Simulation summary

At the HSE06 level, HfRb4Se4 [I-42m] (+2.25% biaxial strain in the (001) plane) (remark: doubtful: two programs disagree under PBEsol) shows a cell parameter along the c axis of 13.79 Å and an out-of-plane strain normal to (001) of -0.936 %.

At the optB88-vdW level, K2TaNbO6 [Cm] (+1% uniaxial strain along [001]) shows an electron effective mass m* of 0.63 mₑ.

According to PET-MAD-S 1.6 (machine-learned potential), Hg3CdS2Se2 [Cmm2] has a volume of 27.7 Å³/atom.

When unstrained NpSn3 (Pm-3m) is measured, the volume is 24.77 Å³/atom (diffraction). At the PET-OMat-S (machine-learned potential) level, NpSn3 [Pm-3m] (+4.5% biaxial strain in the (001) plane) shows a volume of 26.2 Å³/atom.

According to GW (G0W0@HSE06), Ag3AsK3Sb [R3m] has a computed smallest valence-to-conduction band gap at the same k-point of 2.061 eV and a median energy of optical transitions of 3.875 eV.

According to BLYP+SOC, GaPuRh [P-62m] (remark: not the ground state) has a computed bandgap energy of 0.00 eV.

According to MACE-MPA-0 (machine-learned potential), Fe3Pt2 [P-3m1] has a C44 of 20.28 GPa, a Poisson's ratio (Voigt–Reuss–Hill average) of 0.436, an isotropic aggregate VP of 4.134 km/s, a polycrystalline shear wave velocity of 1.395 km/s and a ΘD (elastic) of 187.8 K.

According to r2SCAN+D3(BJ), O11Sc2Si4 [P-1] (-1.6% uniaxial strain along [100]) has a computed smallest valence-to-conduction band gap at the same k-point of 4.693 eV.

At the HSEsol level, GeO4V [I41md] shows a net magnetic moment μ of 0.17 μB per atom.

According to HSE06, GeHf2O8Si [Pmma] (remark: doubtful: two programs disagree under PBEsol) has a computed smallest valence-to-conduction band gap at the same k-point of 3.537 eV.

At the LDA level, GaInS2 [P3m1] shows an E_f of -0.66 eV/atom.

According to mBEEF, Heusler FeCo2Ge [Fm-3m] (-1% biaxial strain in the (001) plane) has a density of states within about 0.2 eV of the Fermi energy of 0.180 states/eV per atom, a mean Fermi speed of 8.485 10⁵ m/s, a spin polarization near EF of 66.27 %, a largest atomic spin magnetic moment of 3.079 Bohr magnetons, an E_strained − E_unstrained of 1.556 meV atom⁻¹ and an average in-plane stress (σxx + σyy)/2 (tensile > 0) of -2.481 GPa.

In the lab, CrS (P63/mmc) shows a = 3.455, c = 5.766 Å (NiAs type) and a density of 4.85 g/cm³ (hexagonal). At the PBEsol level, CrS [P63/mmc] shows an a of 3.295 Å, a cell parameter along the c axis of 5.659 Å, a ρ of 5.246 g/cc, an average nearest-neighbor distance of 2.371 Å, a shortest Cr–neighbor distance in the first coordination shell of 2.371 Å and a longest Cr–X distance (X = first-shell neighbor) of 2.371 Å.

According to HSE06, Sn2SeTe [Pmn21] has a computed smallest valence-to-conduction band gap at the same k-point of 1.178 eV.

Experimentally, unstrained C5FeO5 (C2/c) has a volume of 16.01 Å³/atom (diffraction). According to r2SCAN+rVV10, C5FeO5 [C2/c] (-2% biaxial strain in the (001) plane) has a volume of 14.4 Å³/atom.

According to r²SCAN, CoHf8Pd3 [P4/mmm] (remark: doubtful: it includes the strain energy of another functional's geometry) has an E_f of -0.43 eV/atom.

At the PBEsol+D3 level, Ag2SnSiTe4 [P1] (remark: doubtful: the gap is so narrow that the bands may be crossed or inverted) shows a computed smallest valence-to-conduction band gap at the same k-point of 0.351 eV.

At the v2-sregTM level, Si3Ge5 [R3m] (-1.5% biaxial strain in the (0001) plane) shows a computed smallest valence-to-conduction band gap at the same k-point of 0.950 eV.

According to r²SCAN, Br6CsRuTl [P4/nmm] has a net magnetic moment μ of 0.22 μB per atom.

At the r²SCAN level, CuPdV3 [I4mm] (+3% biaxial strain in the (001) plane) shows a computed bandgap energy of 0.00 eV.

According to r²SCAN, double perovskite Ba2O6SbY (+6.75% shear strain between [110] and [001]) has an electron effective mass m* of 0.43 mₑ.

At the HSE06@PBE level, Al5InSb6 [Pm] (+0.5% biaxial strain in the (001) plane) shows a computed bandgap energy of 1.58 eV.

According to HISS, CoN5Zr4 [I4/m] (spins alternating (101) planes) (remark: doubtful: it includes the strain energy of another functional's geometry) has a relative energy (reference: run with ferromagnetic initial moments) of -4.56 meV per Co atom.

According to LDA, Co2Ni3W2 [Cmmm] (spins parallel) has a net magnetic moment μ of 0.40 μB per atom.